First-principles data

Zr4C3N [R-3m] by G0W0@r2SCAN → lifetime of electrons at 2 eV by G0W0 10.5 fs, inelastic mean free path of electrons at 2 eV by G0W0 8.4 nm, inelastic mean free path of electrons at 5 eV by G0W0 1.1 nm, lifetime of holes at 2 eV by G0W0 16.2 fs, inelastic mean free path of holes at 2 eV by G0W0 7.9 nm
Y5ZnS4 [I4/m] by DFT-r2SCAN → volume 21.9 Å³ per atom
V2In [I4/mmm] by r2SCAN+rVV10 → energy of formation -0.04 eV per atom
BiCu3Se4 [I-42m] by DFT-HSE06 → volume 23.6 Å³ per atom
Al2SiTe [Pna2_1] by DFT-r2SCAN → volume 26.4 Å³ per atom
La2TiO5 [Cmcm], temperature: 300 by DFT-HSE06 → lattice thermal conductivity in its best direction at 300 K by the Boltzmann equation in HSE06 4.80 W/(m K), mean lattice thermal conductivity with one isotope of each element at 300 K by the Boltzmann equation in HSE06 3.19 W/(m K), share of the heat-carrying phonons' scattering that is by four-phonon collisions at 300 K by the Boltzmann equation in HSE06 13.3 %, free path beyond which half of the heat is carried at 300 K by the Boltzmann equation in HSE06 14.0 nm, lattice thermal conductivity along a at 300 K by the Boltzmann equation in HSE06 4.80 W/(m K), lattice thermal conductivity along b at 300 K by the Boltzmann equation in HSE06 1.80 W/(m K)
indium orthoniobate [P2/c] by ensemble Monte Carlo (on r2SCAN's valleys corrected by HSE06) (remark: with couplings borrowed from higher states) → drift velocity of electrons at 300 kV/cm 0.50 10⁷ cm/s
Sc2Ti3Ge4 [P2_1/c] by r2SCAN, from the optical spectrum → plasma energy of the free electrons 2.35 eV
La4Mg3Al [R-3m] by r2SCAN, from the optical spectrum → plasma energy of the free electrons 2.48 eV
HgIn4Te3 [I4/mcm] by r2SCAN+rVV10 → energy of formation -0.20 eV per atom
TiMo7 [P4/mmm] by DFT-r2SCAN → shear modulus 109 GPa, Young's modulus 285 GPa
zircon scandium orthovanadate by DFT-HSE06 → calculated least direct gap 4.25 eV, density 3.79 g/cm³, energy above competing phases -18 meV/atom [measured: optical gap 3.49 eV (77 K, lowest band of the luminescence excitation spectrum), density 3600 kg/m³]
SrSCl [C2/m] by r2SCAN+U → density 2.72 g/cm³, energy above competing phases 107 meV/atom
Sr4SeS3 [C2/m] by r2SCAN+rVV10 → lattice thermal conductivity in its best direction at 300 K by the Boltzmann equation in r2SCAN 8.11 W/(m K), rise in the lattice thermal conductivity in r2SCAN with dispersion forces at 300 K with one isotope of each element 1.3 %
TaGa2 [Cmcm] by r2SCAN, from the optical spectrum → plasma energy of the free electrons 4.66 eV
ScSbS3 [P2_1/m] by r2SCAN+D4 → net moment 0.00 μB per atom
Mg2CdZnS4 [I-42m] by PBEsol, with the gap widened to HSE06's → electronic permittivity with the gap widened to HSE06's 4.4, static permittivity with the gap widened to HSE06's 7.4
CsHoCdTe3 [Cmcm] by r2SCAN+rVV10 → bulk modulus 22 GPa
ZrRhSb [F-43m] by DFT-HSE06 → energy of formation -1.29 eV per atom
PtVO4 [I4_1md] by HSE06, on the structure from r2SCAN+U, of the electrons alone, at long wavelengths → refractive index in HSE06 2.848, birefringence in HSE06 0.214
trilithium antimonide [P6_3/mmc] by r2SCAN's bands fitted to HSE06's (with spin-orbit coupling) → band gap of the bands used, in HSE06 with spin-orbit coupling 0.51 eV
Hf2Ir5Si3 [Cmc2_1] by DFT-r2SCAN → net moment 0.00 μB per atom
ZnIn2Se4 [I-4] by strained cells' stresses (r2SCAN) → longitudinal modulus, as AMSET was given it 61 GPa
AgCd7 [P-6m2] by DFT-PBEsol → energy of formation -0.03 eV per atom
pyrochlore calcium pyroniobate by DFT-HSE06 → calculated band gap 3.05 eV [measured: Ca2Nb2O7 (phase not stated): band gap 4.3 eV (powder)]
MgCdZn2S4(1 0 3) slab [I-42m] by r2SCAN+rVV10 → surface energy 0.83 J/m²
SrCaMgP2 [Cmc2_1] by r2SCAN+rVV10 → energy of formation -1.27 eV per atom
Ti3TlN(1 3 0) slab [Cmcm] by DFT-r2SCAN → surface energy 1.70 J/m²
CdTa2N3 [P6_3/mcm] by r2SCAN with spin-orbit coupling → inversion energy by r2SCAN (negative if inverted) -0.48 eV
Ba2Rh12Sb7 [P-6] by DFT-r2SCAN → volume 19.0 Å³ per atom
GaVO4 [I-4] by HSE06 with independent particles, at long wavelengths → long-wave birefringence by independent particles on HSE06's bands 0.004, long-wave refractive index by independent particles on HSE06's bands 1.64
Ti3Al2(1 1 0) slab [I4/mmm] by DFT-r2SCAN → work function 3.89 eV